crystal & symmetry & system & method & remark & result & expt. \\
\hline
CoNi2Si6(100) surface & Immm & 5.7 Å film & DFT-PBEsol & doubtful & density of states within about 0.2 eV of the Fermi level 0.506 states/eV per atom & - \\
GeSi4 & Cm & aluminum at the silicon position (site 6 of 8), 1 in 24 & DFT (r2SCAN) & - & calculated widest gap near the Fermi level 0.767 eV; calculated gap between filled and empty levels 0.000 eV & Si0.8Ge0.2 (alloy, amorphous): optical gap = 1.62 eV (film, hydrogenated (a-Si1-xGex:H), glow discharge) \\
MgCdHgTe3 & C222 & - & LAK & doubtful: it includes the strain energy of another functional's geometry & energy of mixing from MgHg2Te3 and MgCd2Te3 in the I-4m2 structure 1.835 meV/atom & - \\
GeSi2 & P3m1 & - & DFT (LDA) & doubtful: it includes the strain energy of another functional's geometry & formation energy 0.01 eV per atom & - \\
CaAgP & P-62m & - & DFT-PBEsol & - & formation energy -0.82 eV per atom & - \\
BaSnO2 & P21/c & - & DFT-PBE & - & hole mass (harmonic mean over directions) 0.817 m_e & - \\
LiYHfZr & P3m1 & - & DFT-PBE & - & density of states within about 0.4 eV of the Fermi level 1.131 states/eV per atom & - \\
LiH & R-3m & lead at the lithium position, under -2.4% of biaxial strain in the (111) plane, 1 in 16 & DFT-PBEsol & - & substitution energy 4.71 eV & - \\
CrPCl & P3m1 & - & rev-vdW-DF2 & - & volume 18.9 Å³ per atom & - \\
CuO & P63mc & Ga substituting for Cu, 25% Ga & LDA (VWN) & doubtful & density of states within about 0.4 eV of the Fermi level 0.664 states/eV per atom & - \\
CoNiSi4 & Fddd & - & DFT-PBE & - & density of states within about 0.4 eV of the Fermi level 0.203 states/eV per atom & - \\
GaAl2P3(100) surface & I-4m2 & 5.8 Å film & DFT-PBE & - & calculated smallest direct gap 0.666 eV & - \\
MoCo & - & slab model of the (101) surface, about 8 Å thick ({111} on the underlying cubic axes), with Ni for the outermost Co & r2SCAN+SOC & - & density of states within about 0.2 eV of the Fermi level 0.772 states/eV per atom & - \\
Sc2GaN3 & Cmc21 & - & DFT-PBEsol & - & volume 12.5 Å³ per atom & - \\
beta-InSe & P63/mmc & sheet, 1 layer & r2SCAN+D3(BJ) & - & ionization energy 6.30 eV & - \\
TaNb3O10 & Cm & - & DFT (r2SCAN) & - & calculated band gap 2.15 eV & - \\
Al4Sb3As & P-43m & - & r2SCAN+D3(BJ) & - & Vickers hardness (empirical estimate) 5.302 GPa; longitudinal speed of sound in a polycrystal 5.116 km/s; transverse speed of sound in a polycrystal 2.906 km/s; elastic Debye temperature 319.2 K & - \\
Zn2SeS & P3m1 & neutral S vacancy (site 2 of 2), 32-atom cell, from the pure elements & r2SCAN+D3(BJ)-ATM & doubtful: it includes the strain energy of another functional's geometry & formation energy 4.34 eV & - \\
Nb & Im-3m & (111) surface, 13.2 Å film & DFT-PBE & - & work function 3.95 eV & work function = 4.08 eV ((111) face) \\
Ga2Al3P5 & Cm & neutral phosphorus monovacancy (site 1 of 5), 30-atom cell & DFT (r2SCAN) & - & mean outward shift of the defect site's first shell of neighbours -0.185 Å; largest shift of a host atom 0.210 Å & - \\
Na2ZnHfO4(010) surface & C2/m & 7.8 Å film & HSE06@PBE & - & electron affinity 2.21 eV & - \\
Pb3As2O8 & C2 & - & DFT-PBEsol & - & calculated band gap 3.27 eV & - \\
NaLiTaNbO6 & R3 & - & DFT-PBEsol & doubtful & hole mass (harmonic mean over directions) 2.250 m_e & - \\
IrNi2Cu & Pmmm & (110) surface, 8.5 Å film & WC & - & density of states within about 0.2 eV of the Fermi level 1.527 states/eV per atom; spin polarisation near the Fermi level -21.28 %; largest spin moment on one atom 0.430 μB & - \\
TaNbAs2 & Imm2 & - & DFT-PBEsol & doubtful: it includes the strain energy of another functional's geometry & formation energy -0.61 eV per atom & - \\
face-centered cubic Li & - & - & DFT (LDA) & - & volume 19.1 Å³ per atom & volume = 21.35 Å³/atom (diffraction) \\
YLaSb2Te2 & P4mm & neutral antimony monovacancy, 24-atom cell & DFT-PBEsol & - & mean outward shift of the defect site's first shell of neighbours -0.045 Å; largest shift of a host atom 0.111 Å & - \\
WMoS3O & Amm2 & - & revTPSS & doubtful: it includes the strain energy of another functional's geometry & energy of mixing from WMoO4 and WMoS4 in the Cmmm structure 96.92 meV/atom & - \\
CoPdSi2(100) surface & P21 & 13.8 Å film & DFT (r2SCAN) & - & work function 4.71 eV & - \\
Li4Cd2SnPd & P4/mmm & - & DFT-PBE & - & calculated band gap 0.00 eV & - \\
zinc-blende AlP & - & gallium at the aluminum position, 1 in 16 & DFT-PBE & - & substitution energy 0.46 eV & - \\
In3Ga2Sb2As3 & Cm & - & DFT (LDA) & - & calculated gap between filled and empty levels 0.000 eV & - \\